First-principles data

compound & symmetry & system & method & volume [Å³ per atom] & experiment \\
\hline
Cu2BaO2 & No. 141 & uniaxially strained by +2% along [100] & PBEsol & 16.2 & unstrained Cu2BaO2 (I41/amd): volume = 16.48 Å³/atom (diffraction) \\